A sheet of LiSbO2 in P4mm (1 layer) was studied in rev-vdW-DF2, where its formation energy from the elements equals -1.62 eV atom⁻¹.
Within LDA, ThCr2Si2-type As<sub>2</sub>LaPd<sub>2</sub> is found to have a formation energy from the elements of -0.95 eV atom⁻¹.
Within PBE, BiO<sub>4</sub>S<sub>2</sub>Y<sub>3</sub> in Amm2 (remark: doubtful: it includes the strain energy of another functional's geometry) is found to have a formation energy from the elements of -2.51 eV atom⁻¹.
Within PET-OMat-S (machine-learned potential), rock-salt INa is found to have a formation energy from the elements of -1.38 eV atom⁻¹. Experiment gives it a formation enthalpy of -287.9 kJ/mol (298 K, thermochemical table).
Within PBEsol, FLi in Fm-3m is found to have a formation energy from the elements of -2.96 eV atom⁻¹. Measurements on it find a formation enthalpy of -145.7 kcal/mol (298 K).
Within MACE-MPA-0 (machine-learned potential), Sb4SeTe5 in Cm is found to have a formation energy from the elements of -0.18 eV atom⁻¹.
A sheet of Bi2Sb2SeTe5 in C2/m (1 layer) was studied in r2SCAN+rVV10 (remark: doubtful: it includes the strain energy of another functional's geometry), where its formation energy from the elements equals -0.17 eV atom⁻¹.
Within LDA, AsBrGa<sub>2</sub> in Pmn2<sub>1</sub> is found to have a formation energy from the elements of -0.29 eV atom⁻¹.
A freestanding sheet of HfSeTe in P3m1 (1 layer) was studied in PBE+D3(BJ), where its formation energy from the elements equals -0.95 eV atom⁻¹.
alpha-Si<sub>2</sub>Sr was studied in BLYP+D3(BJ) (remark: doubtful: it includes the strain energy of another functional's geometry), where its formation energy from the elements equals -0.50 eV atom⁻¹. When Si2Sr (I41/amd) is measured, the formation enthalpy is -120.9 kJ/mol (298 K, Knudsen effusion mass spectrometry and weight loss).
Within LDA, YAgTe2 in P-421m (remark: doubtful: it includes the strain energy of another functional's geometry) is found to have a formation energy from the elements of -0.90 eV atom⁻¹.
Within MACE-MPA-0 (machine-learned potential), CdSe<sub>2</sub>Zn in R3m is found to have a formation energy from the elements of -0.66 eV atom⁻¹.